Calculated properties

- cubic Sc4SbAs3 in Pm-3m: DFT-LDA polycrystalline transverse sound velocity 3.159 km/s, θD from elastic constants 382.5 K
- scheelite LuNbO4 in I41/a, -0.5% biaxial strain in the (001) plane: HSE12s theoretical minimum direct energy gap 5.745 eV
- cubic MgS2 in Pa-3, +2% biaxial strain in (001), no Poisson relaxation: r2SCAN0 theoretical Eg 4.6 eV
- Ga3Al4As7 in R3m: r2SCAN+D3(BJ) formation energy per atom -0.5 eV per atom
- Cs2LiGaCl6 in P-3m1: GGA-PBEsol wavenumber of the lowest-lying optical phonon at the Brillouin zone centre (negative if imaginary) 37.83 1/cm, orientationally averaged electronic relative permittivity εr,∞ 3.021, static refractive index n(0) averaged over directions 1.738, birefringence n∥ − n⊥ relative to the optic axis 0.001
- trigonal Zn2HgCdTe4 in P3m1: HSE unit-cell edge length a 4.480 Å, lattice parameter c 14.80 Å, ρ_calc 6.160 g/cm³, average distance from each atom to its closest neighbor 2.726 Å
- tetragonal AlZnBO4 in I-4, (001) in-plane biaxial strain of -0.8%: r²SCAN theoretical Eg 4.8 eV
- Cu2AuAsSe4 in I-42m: GGA-PBEsol (remark: doubtful: the cell and its end members may not have kept one structure) mixing enthalpy with respect to I-42m Cu3AsSe4 and I-42m Au3AsSe4 -0.656 meV/atom
- cubic AlIrNiTi in F-43m, under 8 GPa: BEEF-vdW DOS near EF (about ±0.2 eV) 0.734 states/eV per atom, average Fermi velocity 3.337 10⁵ m/s
- trigonal Sn2AuNi in P-3m1: GGA-PBEsol DOS near EF (about ±0.4 eV) 0.449 states/eV per atom, highest zone-center phonon frequency of the computed cell 229.6 1/cm, mixing enthalpy with respect to P63/mmc AuSn and P63/mmc NiSn -21.07 meV/atom
- monoclinic HgSb2Te2Cl2 in C2/m: r²SCAN formation energy per atom -0.4 eV per atom
- Ag2HgGeSe2Te2 in Fmm2: HSE formation energy per atom -0.2 eV per atom
- monoclinic Zn3SSeTe in Cm: SevenNet-0 (machine-learned potential) G_VRH 18.18 GPa, aggregate Young's modulus Y (VRH) 49.18 GPa, Hill-averaged Poisson ratio 0.353, polycrystalline longitudinal elastic wave velocity vl 4.019 km/s, polycrystalline transverse sound velocity 1.916 km/s, θD from elastic constants 221.5 K
- KInSi2O6 in C2/c: MACE-MPA-0 (machine-learned potential) B0 100 GPa
- rhombohedral Al3Ga5Sb8 in R3m: PET-OMAD-S (machine-learned potential) formation energy per atom -0.1 eV per atom
- hexagonal CuLuGe in P63mc: GGA-PBEsol B0 107 GPa
- tetragonal GaInCuAuSe4 in I-4: r²SCAN formation energy per atom -0.5 eV per atom
- GeTe3 in P4/mmm: PET-OMAD-S (machine-learned potential) B0 52 GPa
- tetragonal Al4InN5 in I-4m2: GGA-PBEsol elastic stiffness coefficient c33 250.5 GPa, elastic stiffness coefficient c44 137.1 GPa, Hill-averaged Poisson ratio 0.277, empirically predicted hardness HV 14.71 GPa, polycrystalline longitudinal elastic wave velocity vl 8.592 km/s, polycrystalline transverse sound velocity 4.771 km/s
- tetragonal NiNbSi2 in P4/nmm: HSE elastic stiffness coefficient c13 119.5 GPa, elastic stiffness coefficient c33 299.5 GPa, elastic stiffness coefficient c44 156.1 GPa, maximum site-projected spin moment 0.547 Bohr magnetons, Hill-averaged Poisson ratio 0.219, polycrystalline longitudinal elastic wave velocity vl 7.589 km/s
- tetragonal Mg2SiSn in I4/mmm: SCAN+rVV10 DOS near EF (about ±0.2 eV) 0.346 states/eV per atom, average Fermi velocity 11.91 10⁵ m/s
- FeRh3Al2 in P4/mmm, +3% uniaxial strain along [100], other dimensions held: SevenNet-l3i5 (machine-learned potential) (remark: without LO-TO splitting) top zone-centre optical mode 353 1/cm
- orthorhombic Zn4SSe2Te in Pmm2: TASK (remark: doubtful) directionally averaged hole effective mass (harmonic mean) 0.457 m_0
- orthorhombic WVN2 in Pmm2: revTPSS (remark: doubtful: it includes the strain energy of another functional's geometry) formation energy per atom -0.8 eV per atom
- tetragonal Al3GaN4 in P-4m2, +2% biaxial strain in (100), no Poisson relaxation: GW (G0W0@r2SCAN) theoretical minimum direct energy gap 4.720 eV [measured: Al3GaN4 (alloy, P63mc): band gap = 5.2 eV (film, doped, 295 K, photoluminescence)]
- orthorhombic CuNiScLa in Amm2: GGA-PBEsol B0 65 GPa
- monoclinic AlBN2 in Pm, (100) in-plane biaxial strain of +2.4%: HSE theoretical minimum direct energy gap 4.553 eV
- orthorhombic In2CuCo in Imm2: GGA-PBEsol ρ_calc 8.782 g/cm³, average distance from each atom to its closest neighbor 2.557 Å, unit-cell edge length a 2.886 Å, b-axis lattice constant 4.243 Å, lattice parameter c 10.88 Å, average distance from the In site to its 12 nearest neighbors 2.932 Å
- hexagonal Pt3BaB2 in P6/mmm: r²SCAN DOS near EF (about ±0.2 eV) 0.436 states/eV per atom, Drude plasma energy ħω_p averaged over directions 4.907 eV, unscreened plasma energy in the basal plane 3.741 eV, c-axis unscreened plasma energy 6.652 eV, direction-averaged ρλ 14.52 10⁻¹⁶ Ω m², resistivity–mean free path product in the basal plane 20.74 10⁻¹⁶ Ω m²
- orthorhombic MgSrSe4 in I222: r2SCAN+D3(BJ)-ATM cell volume per atom 26 Å³ per atom
- La2PdGa in Amm2: GGA-PBEsol (remark: doubtful) ρ(300 K) 204 micro-ohm cm
- tetragonal KRb5SOTe in P4mm: SevenNet-l3i5 (machine-learned potential) (remark: without LO-TO splitting) top zone-centre optical mode 253 1/cm